DFT results

ZnV4GeC2 (P-6m2, no. 187), (11-20) surface plane, 5.9 Å film by r2SCAN → calculated band gap 0.00 eV
K3OI (Pm-3m, no. 221), S substitutional on I, 1 in 7 by r2SCAN → net spin moment of the cell 1 μB, largest spin moment on one atom 0.137 μB
MgHfNi2Bi2 (I-42d) by r2SCAN → elastic constant C33 181.3 GPa, elastic constant C44 55.76 GPa, Poisson's ratio (Hill average) 0.258, longitudinal speed of sound in a polycrystal 4.129 km/s, transverse speed of sound in a polycrystal 2.359 km/s, elastic Debye temperature 288.2 K
RhTa6Sb (P-4m2, no. 115) by TASK → density of states within about 0.4 eV of the Fermi level 0.637 states/eV per atom
potassium sulfhydrate (R3m, no. 160), (11-20) surface plane, 7.4 Å film by HSE06 → calculated smallest direct gap 3.953 eV
SnPb3Se4 (I4/mmm, no. 139), (100) surface plane, 15.2 Å film by HISS → ionization energy 4.44 eV
Zr2YN3 (P-3m1, no. 164), Sn substitutional on Zr, 1 in 8 by rev-vdW-DF2 → density of states within about 0.4 eV of the Fermi level 0.286 states/eV per atom
CuAg4Li (Amm2, no. 38) by AM05 (remark: doubtful: it includes the strain energy of another functional's geometry) → formation energy 0.01 eV per atom
FeLaCN (P4/nmm, no. 129), Ga substitutional on Fe, 1 in 8 by MACE-MPA-0 (machine-learned potential) → substitution energy 0.83 eV
stibioclaudetite (SbAsO3) (P2_1/c, no. 14), Pb substitutional on Sb, 1 in 8 by HSE06+D3(BJ) → substitution energy 1.68 eV
Al6Ni3Co2Ru (I4mm, no. 107), neutral Co-site vacancy (14-fold site), 24-atom cell by HISS → density of states within about 0.4 eV of the Fermi level 0.186 states/eV per atom, spin polarisation near the Fermi level -0.45 %, net spin moment of the cell 4.097 μB, largest spin moment on one atom 1.577 μB
IrHfY2Si2 (P-4m2, no. 115) by PBEsol → volume 19.7 Å³ per atom
ZnCdMg2Se4 (Cm, no. 8), neutral Cd interstitial, 32-atom cell by HISS → calculated widest gap near the Fermi level 1.238 eV, calculated gap between filled and empty levels 0.940 eV
Yb2Pd2In (P4/mbm), neutral Yb-on-In antisite, 40-atom cell, from the pure elements by PBEsol → formation energy 0.32 eV
Ni3PdCo (R3m, no. 160), (11-20) surface plane, 6.3 Å film by r2SCAN → density of states within about 0.2 eV of the Fermi level 1.026 states/eV per atom, spin polarisation near the Fermi level -67.02 %, largest spin moment on one atom 2.128 μB
HgCu2GeS3Te (Cm, no. 8), (010) surface plane, 4.0 Å film by HSE06 → surface energy 0.34 J/m²
chalcopyrite zinc germanium diphosphide (I-42d, no. 122) by AK13 → calculated widest gap near the Fermi level 1.947 eV, calculated gap between filled and empty levels 1.947 eV; vs measured: band gap 2.05 eV (experimental pseudodirect gap quoted from Landolt-Börnstein)
Ga2S2Te (Cc, no. 9) by PET-OMAD-S+D3(BJ) (machine-learned potential) → bulk modulus 35 GPa
IrCa2Sr (Cmcm, no. 63), neutral Ir-site vacancy, 24-atom cell by r2SCAN → density of states within about 0.4 eV of the Fermi level 0.568 states/eV per atom
BaSnNb2O8 (C2/m), (100) surface, 9.0 Å film by HISS+SOC → calculated smallest direct gap 3.632 eV
BaIrGaO6 (P312) by r2SCAN → density of states within about 0.2 eV of the Fermi level 0.521 states/eV per atom
HfK2HF5 (Amm2, no. 38) by PBEsol → volume 13.2 Å³ per atom
Ti2Zr3Mg (P4/mmm, no. 123) by r2SCAN+SOC (remark: doubtful: it includes the strain energy of another functional's geometry) → formation energy 0.03 eV per atom
Al3GaInP5 (P1, no. 1), neutral Al-site vacancy (site 2 of 3), 40-atom cell by PBEsol (remark: doubtful: the moment doesn't fit the electron count, so bands are partly filled on this k-mesh) → net spin moment of the cell 0.570 μB, largest spin moment on one atom 0.125 μB